Simulation summary

* TiW2 (I4/mmm): EAM (force field) Hill-averaged shear modulus G$_{H}$ 113.6 GPa, VRH Young's modulus 290.8 GPa, c$_{11}$ 361.6 GPa, c$_{12}$ 159.6 GPa, c$_{13}$ 161.8 GPa, c$_{33}$ 304.6 GPa
* molybdenum diboride (P6/mmm), at the lattice parameters of VB$_{2}$: PBE DOS within ~0.2 eV of E$_{F}$ 0.390 states/eV per atom, mean Fermi speed 7.697 10⁵ m/s
* Al$_{3}$N$_{2}$P (P3m1): PBEsol lowest q = 0 optical phonon frequency ν$_{opt}$ (minus sign if imaginary) 114.7 cm-1, phonon resistivity ρ$_{ph}$ perpendicular to c at T = 300 K 41.11 μΩ-cm, ρ$_{c}$ (phonon-limited, 300 K) 56.22 μΩ-cm, 300 K electron mean free path 9.274 nm
* HfSiC$_{2}$ (P3m1), +3% [1-100] uniaxial strain, lateral dimensions fixed: PBEsol m$_{e}$* 0.36 m_0
* antifluorite lithium oxide: PET-OMAD-S (machine-learned potential) direction-averaged lattice contribution to the thermal conductivity at 300 K 18.04 W/mK, lattice thermal conductivity (κ$_{xx}$ + κ$_{yy}$ + κ$_{zz}$)/3 at 300 K with one isotope per element 18.57 W/mK
* hexagonal close-packed sodium: r²SCAN orientationally averaged ρλ figure of merit 14.31 10⁻¹⁶ Ω m², (ρλ)_ab 14.27 10⁻¹⁶ Ω m², ρλ along the c-axis 14.39 10⁻¹⁶ Ω m², Voigt-Reuss-Hill Poisson ratio ν$_{VRH}$ 0.330, isotropic aggregate V$_{P}$ 3.377 km/s, polycrystalline shear wave velocity 1.701 km/s [experiment: Na (Im-3m): Poisson's ratio 0.315, longitudinal speed of sound 3310 m/s (293 K), transverse speed of sound 1620 m/s]
* rock-salt silver chloride: PBEsol volume 20 Å³/atom [experiment: volume 21.33 Å³/atom (diffraction)]
* RbYS$_{2}$ (R-3m), (0001) in-plane biaxial strain of -1%: PBE theoretical band gap 2.2 eV [experiment: RbYS2 (R-3m): band gap 4.04 eV (doped, band edge in photoluminescence excitation)]
* ZrVC2 (R-3m): AM05 DOS within ~0.2 eV of E$_{F}$ 0.435 states/eV per atom, mean Fermi speed 4.060 10⁵ m/s, polarization-averaged intraband plasma energy 4.482 eV, ab-plane unscreened plasma frequency 4.149 eV, ħω_p,c 5.082 eV, orientationally averaged ρλ figure of merit 11.41 10⁻¹⁶ Ω m²
* AgAl3 (P-6m2): optB88-vdW DOS within ~0.2 eV of E$_{F}$ 0.329 states/eV per atom, mean Fermi speed 10.59 10⁵ m/s
* GaBAs$_{2}$ (P-4m2), (001) in-plane biaxial strain of -1%: PBEsol volume 18 Å³/atom
* GaAl$_{2}$P$_{2}$As (P3m1), (0001) in-plane biaxial strain of +1%: LDA (remark: doubtful) m$_{e}$* 0.33 m_0
* γ-magnesium silver antimonide: LDA enthalpy of formation -0.3 eV/atom
* fluorite-type silica: MACE-MPA-0 (machine-learned potential) volume 8 Å³/atom [experiment: SiO2 (P3221): volume 12.56 Å³/atom (298 K, diffraction)]
* Y$_{2}$AsPO$_{8}$ (I-4m2): PBE volume 13 Å³/atom
* barium (Fm-3m): PET-OMAD-S (machine-learned potential) K$_{0}$ 7 GPa [experiment: Ba (Im-3m): bulk modulus 9.81 GPa]
* zinc-blende GaP (F-43m), +1.6% biaxial strain in the (001) plane: PBEsol theoretical minimum direct energy gap 1.549 eV [experiment: unstrained GaP (F-43m): smallest direct gap 2.77 eV (298 K, spectroscopic ellipsometry)]
* Be$_{4}$TeS$_{3}$ (P-43m): LDA (remark: doubtful: it includes the strain energy of another functional's geometry) formation energy referenced to the F-43m phases of BeTe and BeS 83.95 meV per atom
* HfTaCN (P3m1): r²SCAN (ρλ)_ab 33.12 10⁻¹⁶ Ω m², ρλ along the c-axis 14.28 10⁻¹⁶ Ω m²
* GeSSe (P3m1), -1% axial strain in the [0001] direction: PBE+D3(BJ) Hill-averaged shear modulus G$_{H}$ 22.27 GPa, VRH Young's modulus 56.61 GPa, c$_{11}$ 125.5 GPa, c$_{12}$ 42.53 GPa, c$_{13}$ 20.50 GPa, c$_{33}$ 34.63 GPa
* potassium fluoride (Fm-3m), (001) in-plane biaxial strain of +1.5%: WC theoretical band gap 6.1 eV [experiment: unstrained KF (rock-salt, Fm-3m): band gap 11.0 eV (approximate)]
* TaNbN (P3m1): rVV10 volume 14 Å³/atom
* AuInSn (P4/nmm): PBEsol volume 24 Å³/atom
* HfRuN (P3m1): MACE-MPA-0 (machine-learned potential) enthalpy of formation -0.6 eV/atom
* InAuPtSn (P3m1): r²SCAN lowest q = 0 optical phonon frequency ν$_{opt}$ (minus sign if imaginary) 68.19 cm-1
* magnesium oxide (Fm-3m), at 4.5 GPa: B3LYP theoretical minimum direct energy gap 7.234 eV [experiment: MgO (cubic, Fm-3m) at ambient pressure: band gap 7.5 eV]
* antifluorite sodium selenide, at 2 GPa: PBEsol a-axis lattice constant 6.610 Å, mass per unit volume 2.874 g/cc, mean distance to the closest neighbouring atom 2.862 Å, shortest center-to-vertex distance in the Na coordination polyhedron 2.862 Å, maximum distance from Na to its first-shell neighbors 2.862 Å, (V − V$_{0}$)/V$_{0}$ -6.518 % [experiment: Na2Se (C1, Fm-3m) at ambient pressure: density 2.625 g/cm³; Na2Se (fluorite, Fm-3m) at ambient pressure: a = 6.81 Å (X-ray diffraction)]
* zinc-blende indium antimonide: PBEsol volume 35 Å³/atom [experiment: volume 33.98 Å³/atom (diffraction)]
* TiNbC$_{2}$ (P4/mmm): PBE DOS within ~0.2 eV of E$_{F}$ 0.331 states/eV per atom, mean Fermi speed 6.238 10⁵ m/s
* antifluorite Mg2Sn (Fm-3m): LAK DOS within ~0.2 eV of E$_{F}$ 0.062 states/eV per atom
* Ba$_{2}$NBr (C2/m): PET-OMAD-S (machine-learned potential) Debye temperature from elastic constants 194.6 K
* rock-salt titanium nitride: r²SCAN volume 9 Å³/atom [experiment: volume 9.51 Å³/atom (diffraction)]